Task: estimate the HSE03 result for InGa2As3 (indium gallium arsenide) [Imm2, #44].
Answer: calculated bandgap energy 0.73 eV

Q: What does DFT (PBE) give for the (010) surface of Ta2O5 [Pmmn] (6.5 Å film)?
A: The electron affinity is 3.54 eV.
Experiment gives Ta2O5 (phase not stated) an electron affinity of 3.3 eV.

Task: estimate the PBE0@PBE result for a neutral S-on-Se antisite in Al2SeS [R3m] (28-atom cell).
Answer: calculated maximum gap around the Fermi energy 2.658 eV and calculated occupied-unoccupied gap 2.658 eV

Q: What does DFT (PBE) give for tetragonal Ba122(101) [I4/mmm, #139] (11.4 Å film) (remark: doubtful)?
A: The electronic density of states near the Fermi level (within about 0.2 eV) is 1.224 states/eV per atom.

Q: What does DFT (PBE) give for a neutral Ge vacancy (site 3 of 5) in Ge5Sn [P3m1] (24-atom cell, Sn-rich)?
A: The formation enthalpy is 2.21 eV.

Task: estimate the r2SCAN meta-GGA result for neutral V_N in willemite-II silicon nitride (28-atom cell, N-rich) (remark: doubtful: it includes the strain energy of another functional's geometry).
Answer: formation enthalpy 6.01 eV

Task: estimate the optB88-vdW result for wurtzite cadmium selenide(10-10) (18.7 Å film) (remark: doubtful: it includes the strain energy of another functional's geometry).
Answer: specific surface energy 0.39 J/m²

Task: estimate the DFT (PBE) result for intermetallic In2Al5(100) [C2/m, #12] (8.9 Å film) (remark: doubtful).
Answer: electronic density of states near the Fermi level (within about 0.2 eV) 0.423 states/eV per atom

Q: What does PET-MAD-S 1.6 (machine-learned potential) give for Ta2Ga3 [P4/m]?
A: The C44 is 74.78 GPa.

Task: estimate the r2SCAN meta-GGA result for neutral As_P (site 3 of 3) in AsMo2P3Ta2 [Cm, #8] (24-atom cell).
Answer: electronic density of states near the Fermi level (within about 0.4 eV) 0.339 states/eV per atom

Q: What does DFT (PBEsol) give for an ultrathin sheet of Bi6SSe2Te6?
A: The valence band maximum below the vacuum level is 5.43 eV.

Task: estimate the PBE+D3(BJ) result for 4H-tin disulfide.
Answer: calculated bandgap energy 1.08 eV
Experiment gives it a band gap of 2.22 eV (4-layer polytype, optical absorption).

Q: What does SevenNet-0 (machine-learned potential) give for Zr2Ti2CrN5 (zirconium titanium chromium nitride) [Immm, #71]?
A: The G_H is 102.5 GPa, the E_VRH is 270.8 GPa, the Poisson's ratio (Hill) is 0.321, the longitudinal sound velocity v_l (polycrystalline) is 7.913 km/s, the v_t (polycrystal) is 4.061 km/s and the Debye temperature Θ_D from the average sound velocity is 614.7 K.

Task: estimate the HSE06@PBE result for the (010) surface of Zn3S2Se [Imm2] (17.3 Å film).
Answer: calculated bandgap energy 2.97 eV

Task: estimate the DFT (PBE) result for B_C (site 1 of 2) in C3NZr4 [R-3m, #166] (8.33% B).
Answer: electronic density of states near the Fermi level (within about 0.4 eV) 0.174 states/eV per atom

Q: What does r2SCAN+D3(BJ) give for Hf3TiS8 (hafnium titanium sulfide) [P2/m, #10]?
A: The a-axis lattice constant is 5.819 Å, the length of lattice vector b is 7.144 Å, the lattice constant c is 6.181 Å, the volumetric mass density is 5.428 g/cm³, the average distance from each atom to its closest neighbor is 2.480 Å and the interaxial angle β in the conventional cell is 90.08 deg.

Task: estimate the PET-MAD-S 1.6 (machine-learned potential) result for neutral Al_As (site 1 of 6) in In5AlAs6 (indium aluminum arsenide) [P1, #1] (36-atom cell, from the pure elements).
Answer: formation enthalpy 2.88 eV

Task: estimate the PET-OMat-S (machine-learned potential) result for a (001)-oriented surface of Li2MnCoAs2 (lithium manganese cobalt arsenide) [P-4m2, #115] (12.5 Å film).
Answer: specific surface energy 0.29 J/m²

Q: What does PBE+D3(BJ) give for an ultrathin sheet of TaMoS4 (tantalum molybdenum sulfide) [Pm, #6] (2 layers)?
A: The average distance from each atom to its closest neighbor is 2.423 Å, the out-of-plane distance between the outermost atoms is 9.054 Å and the average layer spacing d_avg is 5.912 Å.

Q: What does DFT (PBE) give for Sn2SeS3 [R-3m]?
A: The bulk elastic modulus is 36 GPa.

Q: What does AM05 give for the (001) surface of B20 MnSi [P213] (6.7 Å film)?
A: The magnetization M is 0.84 μB per atom.

Task: estimate the r2SCAN meta-GGA result for Bi_Ti in CHfN2Ti2 [Immm, #71] (10% Bi).
Answer: electronic density of states near the Fermi level (within about 0.4 eV) 0.312 states/eV per atom

Q: What does DFT (PBEsol) give for a (010)-oriented surface of Ag2Se (silver selenide) [Cmcm, #63] (7.8 Å film)?
A: The electron affinity is 4.20 eV.

Q: What does DFT (PBE) give for ottemannite tin sesquisulfide(010) (3.8 Å film) (remark: doubtful: it includes the strain energy of another functional's geometry)?
A: The specific surface energy is 0.20 J/m².